Calculated properties

LiCaGaN2 in P21/c, As substituting for N (site 2 of 2), 1 in 16 by PET-OMat-S (machine-learned potential) => substitution energy E_sub 2.02 eV
Ca₂Cu₄GeSi in P3̄m1, #164 by GGA-PBEsol => bulk modulus K 70 GPa
BaBi₃Pt in P1, #1, Cs on the Ba site, 1 out of 6 by HSE => substitution energy E_sub 1.86 eV
chalcopyrite ZnSnAs2 in I-42d, Re substituting for Sn, 1 in 8 by SCAN+rVV10 (remark: doubtful: it includes the strain energy of another functional's geometry) => substitution energy E_sub 2.52 eV
CsYHgSe3 in Cmcm, (110) surface, 4.1 Å film by HSE => calculated Eg (direct) 2.808 eV; vs experimental value: bulk CsYHgSe3 (Cmcm): band gap 2.54 eV (single crystal, (001) face, single-crystal optical absorption)
Ba5Zn4Ga in P4/mmm, (110) surface, 5.6 Å film by r²SCAN (remark: doubtful) => DOS within ~0.2 eV of EF 0.899 states/eV per atom
SrBiNO5 in P1, neutral O vacancy (site 5 of 6), 32-atom cell by r2SCAN+D3(BJ)-ATM => calculated HOMO-LUMO gap 0.887 eV
Hg₈STe₇ in Fmm2, #42, neutral interstitial Hg, 32-atom supercell by r2SCAN+D4 => calculated largest energy gap near the Fermi level 0.243 eV, calculated HOMO-LUMO gap 0.243 eV